Q: What does HSE06 give for Sr<sub>2</sub>Li<sub>2</sub>CoO<sub>2</sub>Se<sub>2</sub> (space group I4/mmm)?
A: The magnetic moment is 0.3 μB/atom.

Q: What does rSCAN give for MoCuAl<sub>2</sub> (space group P4/mmm) ((100) biaxial strain, ε = +1.2%)?
A: The density of states within about 0.2 eV of the Fermi level is 0.645 states/eV per atom, the mean Fermi velocity is 3.328 10⁵ m/s, the energy relative to the unstrained cell is 2.047 meV/atom and the mean in-plane stress, positive in tension is 1.839 GPa.

Q: What does PBEsol+U give for BaPbUCoO<sub>6</sub> (space group I-4m2) (remark: doubtful: this method may have relaxed the cell to another structure than the given one)?
A: The calculated band gap is 0.8 eV.

Q: What does vdW-DF-cx give for Ag<sub>4</sub>In<sub>3</sub>SbO<sub>4</sub>S<sub>4</sub> (space group I4mm)?
A: The calculated band gap is 0.0 eV.

Q: What does r2SCAN give for TiBi<sub>2</sub>AlO<sub>6</sub> (space group R3)?
A: The formation energy is -2.2 eV/atom.

Q: What does SOGGA give for TiSe2 (space group R-3m) (+0.8% biaxial strain in the (0001) plane) (remark: doubtful: the average over energy may be far from the value at the Fermi level itself, and can even change the other way)?
A: The density of states within about 0.2 eV of the Fermi level is 0.308 states/eV per atom.

Task: estimate the LDA (VWN) result for Mo<sub>2</sub>S<sub>2</sub>SeTe (space group P3m1) ((0001) biaxial strain, ε = -3%).
Answer: electron effective mass 0.49 m_e

Task: estimate the PBEsol result for LaYSbBi (space group R3m).
Answer: bulk modulus 59 GPa

Task: estimate the rVV10 result for C<sub>4</sub>H<sub>9</sub>NO<sub>4</sub>Se (space group Pc) (under 3 GPa pressure).
Answer: calculated band gap 3.3 eV

Task: estimate the AM05 result for MnRhCoGe (space group F-43m).
Answer: magnetic moment 1.2 μB/atom
As measured, it has a saturation moment per atom of 1.225 μB (LiMgPdSn-type (Y-type) cubic Heusler, 5 K, vibrating sample magnetometry up to 50 kOe).

Task: estimate the HSE06 result for Ba<sub>2</sub>CuSi<sub>2</sub>O<sub>7</sub> (space group P-42<sub>1</sub>m) (under 4 GPa pressure).
Answer: largest spin moment on one atom 0.781 μB

Q: What does PBEsol give for Cr3Ge (space group Pm-3n) (remark: doubtful: two programs disagree under PBEsol)?
A: The extinction coefficient at 589 nm is 4.460.

Q: What does PET-MAD-S 1.6 (machine-learned potential) give for In3Ga2N2Sb3 (space group C2) (remark: without LO-TO splitting)?
A: The highest zone-center phonon is 547 cm-1.

Task: estimate the LAK result for Sr<sub>2</sub>BiSbO<sub>6</sub> (space group C2/m).
Answer: electron effective mass 0.45 m_e

Q: What does r2SCAN+D3(BJ) give for C<sub>12</sub>H<sub>32</sub>N<sub>2</sub>Se<sub>9</sub> (space group C2) (remark: doubtful)?
A: The hole mass (harmonic mean over directions) is 3.847 m_e.

Q: What does r2SCAN give for Li<sub>6</sub>PO<sub>5</sub>Br (space group F-43m) ((001) biaxial strain, ε = +0.5%)?
A: The energy relative to the unstrained cell is 0.153 meV/atom and the mean in-plane stress, positive in tension is 0.617 GPa.

Task: estimate the LDA result for PBr5 (space group P4/nmm) (remark: doubtful: it includes the strain energy of another functional's geometry).
Answer: formation energy -0.5 eV/atom
Experimentally, PBr5 (Pbcm) has a formation enthalpy of -0.47 eV/atom (298 K).

Task: estimate the OFR2 result for YCo2P2 (space group P4/nmm).
Answer: density of states within about 0.2 eV of the Fermi level 0.504 states/eV per atom, spin polarisation near the Fermi level 8.97 % and largest spin moment on one atom 0.586 μB

Q: What does PBEsol give for Zr<sub>6</sub>CN<sub>5</sub> (space group C2/m) (uniaxial strain ∥ [010]: +2%, transverse dimensions constant)?
A: The density of states within about 0.4 eV of the Fermi level is 0.291 states/eV per atom, the energy relative to the unstrained cell is 6.733 meV/atom and the uniaxial stress, positive in tension is 9.034 GPa.

Task: estimate the MS0 result for Pb<sub>2</sub>GeO<sub>4</sub> (space group I4/mmm).
Answer: median energy of the optical transitions 6.125 eV

Q: What does PBEsol give for NbV2Ge (space group Ama2)?
A: The elastic Debye temperature is 380.1 K.

Q: What does LDA give for NbWPtCu (space group Pmm2)?
A: The density of states within about 0.2 eV of the Fermi level is 0.685 states/eV per atom and the mean Fermi velocity is 3.918 10⁵ m/s.

Q: What does HSE06 give for In<sub>2</sub>Al<sub>2</sub>PAs<sub>3</sub> (space group Cmm2)?
A: The calculated band gap is 1.7 eV.

Task: estimate the HSE06+D3 result for CS<sub>2</sub> (space group Pbcn).
Answer: volume 30 Å³/atom

Task: estimate the rSCAN result for β-tridymite SiO<sub>2</sub> (space group P6<sub>3</sub>/mmc).
Answer: calculated band gap 6.1 eV
In the lab, SiO2 (amorphous, fused silica) shows a band gap of 9.0 eV (298 K).

Q: What does HSE06 give for Pt<sub>3</sub>Mn<sub>4</sub> (space group R3) (remark: not the ground state)?
A: The formation energy is -0.5 eV/atom.

Q: What does PBEsol give for antiferrodistortive SrTiO<sub>3</sub> (-3% (001) biaxial strain, out-of-plane dimension fixed)?
A: The lowest optical phonon at the zone centre (negative if imaginary) is 64.32 cm⁻¹, the mean electronic relative permittivity is 6.309, the long-wavelength refractive index (mean over directions) is 2.512 and the birefringence (extraordinary less ordinary index) is -0.014.
Experiment gives unstrained SrTiO3 (Pm-3m) an electronic permittivity of 6.1 (from refractive index squared). Experiment gives unstrained SrTiO3 (phase not stated) a refractive index of 2.38 (4.2 to 300 K) and a size of the birefringence of 0.001 (single crystal, 99% 18O-substituted, ferroelectric, approximate low-temperature maximum, zero field, rotating analyzer).

Q: What does PET-OMat-S (machine-learned potential) give for Sr<sub>2</sub>LiAgIn<sub>4</sub>Pb<sub>2</sub> (space group Amm2)?
A: The lowest optical phonon at the zone centre (negative if imaginary) is 27.90 cm⁻¹.

Task: estimate the PET-OMat-S (machine-learned potential) result for Ca<sub>2</sub>Si<sub>3</sub>O<sub>8</sub> (space group C2/m) ((001) biaxial strain, ε = +0.5%).
Answer: volume 11 Å³/atom

Task: estimate the PBEsol result for CaK<sub>2</sub>Se<sub>2</sub> (space group P-3m1) ((10-10) biaxial strain, ε = +0.8%).
Answer: energy relative to the unstrained cell 0.187 meV/atom and mean in-plane stress, positive in tension 0.268 GPa

Task: estimate the GLLB-SC result for InGaP2 (space group P3m1) (+0.75% biaxial strain in the (0001) plane).
Answer: electron effective mass 0.12 m_e
Experiment gives InGaP2 (alloy, F-43m) an electron mass of 0.092 m_e (film, optically detected cyclotron resonance).

Task: estimate the r2SCAN+rVV10 result for H<sub>4</sub>MnAs<sub>3</sub>NS<sub>6</sub> (space group R3).
Answer: electron effective mass 0.82 m_e